Computed values

We ran MACE-MPA-0 (machine-learned potential) on SnGe2 (Imm2) (remark: without LO-TO splitting) and found that its ω_max(Γ) is 226 cm⁻¹. We ran HSE on NaAg3HfS4 (P-43m) (shear strain of +1.12% between the [001] and [110] directions) and found that its calculated minimum direct band gap is 2.950 eV. When ZrWSn2Se4S4 (P-1) is calculated with BEEF-vdW (remark: doubtful: the cell and its end members may not have kept one structure), the formation energy referenced to the C2/m phases of ZrWSn2S8 and ZrWSn2Se8 is -0.068 meV atom⁻¹. When Ga3Al3TeSe2S3 (P31m) is calculated with r²SCAN+D3(BJ), the calculated electronic band gap is 1.66 eV. We ran r²SCAN on NaC2O2 (C2/m) and found that its frequency of the lowest Γ-point optical mode (negative values denote imaginary frequencies) is 82.96 cm⁻¹, its mean electronic dielectric constant ε_∞ is 2.629 and its long-wavelength index of refraction (isotropic average) is 1.621. When Cs2AuCl (Cmcm) is calculated with WC, the calculated minimum direct band gap is 0.771 eV. We ran DD-PBE0 on ordered Mg0.25Zn0.75S0.5Se0.5 (C2) and found that its calculated electronic band gap is 3.27 eV. We ran GGA-PBEsol on Ta2CoAl3 (R-3m) (+1% [11-20] uniaxial strain) and found that its frequency of the lowest Γ-point optical mode (negative values denote imaginary frequencies) is 102.1 cm⁻¹. When CsYSe2 (R3m) is calculated with N12, the calculated electronic band gap is 1.92 eV. When T′-La2CuO4 (I4/mmm) (-1% equibiaxial strain in (001)) is calculated with LDA, the average DOS within approximately ±0.2 eV of the Fermi level is 0.152 states/eV per atom. When VNbC2 (P-6m2) is calculated with GGA-PBEsol, the bulk elastic modulus is 250 GPa. We ran r²SCAN+SOC on LaYTl2Te2S2 (P2/m) and found that its m_e* is 1.07 m₀. When WAlO4 (Cmmm) is calculated with GGA-PBEsol (remark: doubtful), the average DOS within approximately ±0.4 eV of the Fermi level is 0.181 states/eV per atom. We ran GGA-PBEsol on Y2PtAl3 (R-3m) and found that its ρ_0λ within the basal plane is 16.39 10⁻¹⁶ Ω m², its ρ × λ parallel to the c axis is 12.87 10⁻¹⁶ Ω m², its Poisson's ratio (Voigt–Reuss–Hill average) is 0.257, its longitudinal sound velocity v_l (polycrystalline) is 5.309 km s⁻¹, its transverse wave speed c_T in a polycrystalline solid is 3.037 km s⁻¹ and its Debye temperature from elastic wave velocities is 377.0 K. We ran GGA-PBEsol on CuAl6Ge2 (P-62m) and found that its frequency of the lowest Γ-point optical mode (negative values denote imaginary frequencies) is 57.35 cm⁻¹. We ran PET-OMAD-S (machine-learned potential) on delafossite LaCuO2 (+2.4% (0001) biaxial strain, out-of-plane dimension fixed) and found that its elastic strain energy is 15.20 meV atom⁻¹ and its mean in-plane stress σ_∥ (positive = tensile) is 4.017 GPa. When SrNi4O8 (R-3m) is calculated with rMS-RPBEl, the average DOS within approximately ±0.4 eV of the Fermi level is 0.445 states/eV per atom, the degree of spin polarisation around E_F is 23.68 % and the largest atomic spin magnetic moment is 1.548 Bohr magnetons. When In2MnZnF6 (Fm-3m) is calculated with PBEsol+U, the largest atomic spin magnetic moment is 4.535 Bohr magnetons. When HInS2 (R3m) is calculated with r²SCAN, the m_e* is 0.25 m₀. We ran HSE on Sc3Zr (Cmmm) and found that its average DOS within approximately ±0.2 eV of the Fermi level is 1.272 states/eV per atom and its ⟨v_F⟩ is 2.508 10⁵ m/s. When GeVCSn (Cc) (at 5 GPa) is calculated with HSE, the calculated electronic band gap is 0.00 eV. We ran TASK on BiAsSe3 (R3m) and found that its m_e* is 0.27 m₀. When 1T-PtS2 (external pressure of 4.5 GPa) is calculated with LDA, the V/N is 15.7 Å³/atom. When PtS2 (P-3m1) at ambient pressure is measured, the volume is 18.26 Å³/atom (diffraction). We ran PET-MAD-S 1.6 (machine-learned potential) on ordered Ga0.75Al0.25Sb (Amm2) and found that its average κ_L at 300 K is 37.66 W/(m·K) and its mean phonon thermal conductivity κ_ph at 300 K, excluding phonon-isotope scattering is 38.37 W/(m·K). When Ge3SeTe2 (P3m1) is calculated with GGA-PBEsol, the bulk elastic modulus is 46 GPa. We ran LDA (VWN) on TaIr5 (Cmmm) (+0.75% equibiaxial strain in (001)) and found that its average DOS within approximately ±0.2 eV of the Fermi level is 0.631 states/eV per atom. We ran GGA-PBEsol on ordered Al0.25Ga0.75P0.75As0.25 (Pm) and found that its V/N is 20.8 Å³/atom. We ran GGA-PBEsol on SrAlInSnO6 (R3) and found that its m_e* is 0.25 m₀. When Ge3S2Se2Te2 (P3m1) is calculated with LDA, the heat of formation is -0.13 eV per atom. We ran Stillinger-Weber (force field) on CdZn3Se2STe (Cm) (remark: without LO-TO splitting) and found that its ω_max(Γ) is 408 cm⁻¹. We ran HSE on ordered Ga0.25Al0.75As0.5P0.5 (P3m1) and found that its V/N is 21.7 Å³/atom. We ran LDA on GaCl2I (C2/m) and found that its calculated minimum direct band gap is 2.801 eV.